Computed values

With HSE, we obtain for Zn3P2S8 (P-4n2) a formation energy per atom of -0.6 eV per atom.
With r2SCAN+D3, we obtain for LiOH (P4/nmm) a mean atomic volume of 8 A^3/atom. Experiment gives LiOH (P4/nmm) a volume of 9.08 Å³/atom (diffraction).